In experiments on FePt3 (Pm-3m), the ordered moment is 3.3 μB (for Fe, neutron diffraction). When isoferroplatinum (FePt3) is calculated with optB88-vdW (remark: not the ground state), the electronic density of states near the Fermi level (within about 0.2 eV) is 1.101 states/eV per atom, the average vF is 3.080 10⁵ m/s, the spin polarization near the Fermi level is -34.76 % and the maximum atom-resolved spin moment is 3.277 μB.